Si2CGe (Pmc21), V_{Si} (q = 0) defect (site 3 of 4), supercell size: 32 atoms; r2SCAN+SOC; density of states N(E) averaged over approximately E_F ± 0.4 eV 0.115 states/eV per atom
orthorhombic CaTiO3 (Pnma), Co substituting for Ca, 1 in 8; PBEsol+SOC; net magnetic moment of the simulation cell (spin only) 2.997 μB; largest on-site spin moment 2.456 μB; maximum absolute m_orb over all atomic sites 0.174 μB
Ru(0001) surface (R-3m), 4.3 Å thick; HSE06; theoretical bandgap 0.00 eV [expt.: bulk Ru (P63/mmc): band gap 0 eV (a metal, no gap)]
WHfBaN4(100) surface (P21/m), 10.8 Å thick; HSE12; electron affinity 2.88 eV
BiK3O4(010) surface (P-1), 12.3 Å thick; r2SCAN (remark: doubtful: it includes the strain energy of another functional's geometry); γ_surf 0.58 J/m2
In8Co (P31m), V_{In} (q = 0) defect (next to 9 In), supercell size: 27 atoms; PBEsol; density of states N(E) averaged over approximately E_F ± 0.4 eV 0.578 states/eV per atom
In4RhIr3 (I4/mmm), N_{i} (q = 0) defect, 32-atom supercell, elemental reference states; LDA (remark: doubtful: it includes the strain energy of another functional's geometry); formation energy E_f 2.01 eV
Co2CuSrF8(100) surface (Cmmm), 10.2 Å thick; HSE06; theoretical bandgap 2.46 eV
GaAlMg2S5 (C2/m); rev-vdW-DF2; conduction-band effective mass 0.29 mₑ
Zn5MgBa3Sb6 (P31m); PET-OMat-S (machine-learned potential); formation energy from the elements -0.53 eV per atom
Hf3Si2 (P4/mbm), Hf_{i} (q = 0) defect, Hf-rich limit, 30-atom supercell; LDA (remark: doubtful: it includes the strain energy of another functional's geometry); formation energy E_f 4.31 eV
Zn3HgS3Se (Amm2); r2SCAN; conduction-band effective mass 0.14 mₑ
Ca2N (R-3m), C_{N} defect, on 1 of 16 sublattice sites; r2SCAN; density of states N(E) averaged over approximately E_F ± 0.4 eV 0.296 states/eV per atom
ordered W0.5Mo0.5Al(110) surface (P4mm), 9.1 Å thick; r2SCAN; density of states N(E) averaged over approximately E_F ± 0.2 eV 0.448 states/eV per atom
AgAuScY (F-43m); r2SCAN; density of states N(E) averaged over approximately E_F ± 0.4 eV 0.745 states/eV per atom
Bi2MnMgS4Cl2(010) surface (C2/m), 7.7 Å thick; r2SCAN+rVV10 (remark: not the ground state); electron affinity 3.87 eV
tetragonal TiBaO3 (P4mm), S_{O} defect (next to 1 Ti), 16.7% S-doped; DD-r2SCANH (remark: doubtful: the cell's symmetry or starting geometry may have kept it from a lower structure); theoretical maximum gap around the Fermi energy 1.711 eV; theoretical gap between the highest occupied and lowest unoccupied levels 1.711 eV [expt.: undoped TiBaO3 (P4mm): band gap 3.55 eV (polycrystal, optical band gap)]
Ni3Co5Fe2 (P3m1); AM05; density of states N(E) averaged over approximately E_F ± 0.4 eV 1.354 states/eV per atom; spin polarization P close to the Fermi level -32.16 %; largest on-site spin moment 2.213 μB
In4Pd5Zr(101) surface (P4/mmm), 13.0 Å thick; PBEsol; vacuum work function 4.44 eV
BaHAt(100) surface (P4/nmm), 11.8 Å thick; PBEsol; theoretical minimum direct energy gap 2.769 eV
Zn2Hf3(101) surface (P4/mmm), 6.3 Å thick; WC; vacuum work function 3.61 eV
Bi2AuPd3Sb6(0001) surface (R-3), 11.1 Å thick; r2SCAN+SOC (remark: doubtful: it includes the strain energy of another functional's geometry); γ_surf 0.77 J/m2
WYN3 (Pm), C_{N} defect (site 2 of 3), on 1 of 21 sublattice sites; r2SCAN+D3(BJ); theoretical maximum gap around the Fermi energy 0.844 eV; theoretical gap between the highest occupied and lowest unoccupied levels 0.844 eV
Ni3Sb (I4/mmm); PBEsol+DMFT; largest local d moment surviving at long times in the paramagnet 0.103 μB; maximum short-time (τ = 0) d-shell moment 0.994 μB; quasiparticle mass renormalisation 1.487